Q: What does r2SCAN meta-GGA give for AlNbRu6 [P4/mmm, tetragonal] (+1.2% (001) biaxial strain)?
A: The a-axis lattice constant is 3.906 Å, the c lattice constant is 7.474 Å, the calculated density is 10.58 g/cc, the mean nearest-neighbour distance is 2.683 Å, the shortest center-to-vertex distance in the Nb coordination polyhedron is 2.743 Å and the first-shell Nb bond distance (max.) is 2.762 Å.

Experiment gives PbZrO3 (Amm2) a = 4.134, b = 5.89, c = 5.897 Å (diffraction, on the paper's own axes). Experiment gives unstrained PbZrO3 (Pbam) a density of 8.3 g/cm³.
Task: estimate the GGA-PBEsol result for PbZrO3 [Amm2] (-0.5% biaxial strain in the (010) plane).
Answer: a-axis lattice constant 4.097 Å, length of lattice vector b 5.887 Å, c lattice constant 5.965 Å, calculated density 7.995 g/cc, mean nearest-neighbour distance 2.094 Å and shortest center-to-vertex distance in the O coordination polyhedron 2.016 Å

Q: What does GGA-PBEsol give for CoPt2Ni [Pmmm, orthorhombic] (+1.5% (100) biaxial strain)?
A: The a-axis lattice constant is 2.641 Å, the length of lattice vector b is 3.675 Å, the c lattice constant is 5.416 Å, the calculated density is 16.05 g/cc, the mean nearest-neighbour distance is 2.635 Å and the shortest center-to-vertex distance in the Ni coordination polyhedron is 2.639 Å.

Q: What does GGA-PBEsol give for Rb3Ge3Br2ClI6 [Cm, monoclinic] (+0.75% (001) biaxial strain)?
A: The a-axis lattice constant is 13.55 Å, the length of lattice vector b is 8.316 Å, the c lattice constant is 9.881 Å, the calculated density is 4.276 g/cc, the mean nearest-neighbour distance is 2.884 Å and the shortest center-to-vertex distance in the Br coordination polyhedron is 2.520 Å.

Task: estimate the PBE+U result for ScMnGe2O7 [Cmme, orthorhombic].
Answer: a-axis lattice constant 7.862 Å, length of lattice vector b 12.79 Å and c lattice constant 4.824 Å

Measurements on InSb (P63mc) find a = 4.571, c = 7.522 Å (nanostructure, X-ray diffraction). Measurements on unstrained InSb (F-43m) find a density of 5.79 g/cm³ (single crystal, 298 K).
Q: What does r2SCAN meta-GGA give for wurtzite InSb [P6_3mc, hexagonal] (-2% (0001) biaxial strain)?
A: The a-axis lattice constant is 4.532 Å, the c lattice constant is 7.683 Å, the calculated density is 5.749 g/cc, the mean nearest-neighbour distance is 2.803 Å, the shortest center-to-vertex distance in the Sb coordination polyhedron is 2.803 Å and the first-shell Sb bond distance (max.) is 2.836 Å.

Task: estimate the GGA-PBEsol result for Zn3O4 [Fd-3m, cubic].
Answer: a-axis lattice constant 8.407 Å and mean first-shell distance at the Zn site 2.011 Å

Task: estimate the PBE+D3(BJ) result for BiNbSe4 [P2/m, monoclinic] (+4.5% (100) biaxial strain).
Answer: a-axis lattice constant 5.579 Å, length of lattice vector b 3.890 Å, c lattice constant 7.265 Å, calculated density 6.513 g/cc, mean nearest-neighbour distance 2.666 Å and shortest center-to-vertex distance in the Nb coordination polyhedron 2.586 Å

Q: What does r2SCAN meta-GGA give for ordered ZnSe0.5S0.5 [P3m1, trigonal]?
A: The a-axis lattice constant is 3.905 Å, the c lattice constant is 12.81 Å, the calculated density is 4.747 g/cc and the mean nearest-neighbour distance is 2.372 Å.

Task: estimate the GGA-PBE result for Sr2Hf7O16 [R-3, rhombohedral] (-2.25% (0001) biaxial strain).
Answer: a-axis lattice constant 6.259 Å, c lattice constant 27.24 Å, calculated density 9.058 g/cc, mean nearest-neighbour distance 2.106 Å, shortest center-to-vertex distance in the Hf coordination polyhedron 2.041 Å and first-shell Hf bond distance (max.) 2.278 Å

Q: What does PBE+D3(BJ) give for ordered W0.75Mo0.25Se2 [Pmm2, orthorhombic] (-1% (010) biaxial strain)?
A: The a-axis lattice constant is 3.244 Å, the length of lattice vector b is 12.81 Å, the c lattice constant is 5.620 Å, the calculated density is 9.096 g/cc, the mean nearest-neighbour distance is 2.525 Å and the shortest center-to-vertex distance in the Mo coordination polyhedron is 2.521 Å.

As measured, ScYO3 (perovskite, Pnma) has a density of 4.931 g/cm³ (from unit-cell volume).
Task: estimate the GGA-PBE result for ScYO3 [R-3c, rhombohedral].
Answer: a-axis lattice constant 5.746 Å, c lattice constant 15.03 Å, calculated density 4.216 g/cc and mean nearest-neighbour distance 2.030 Å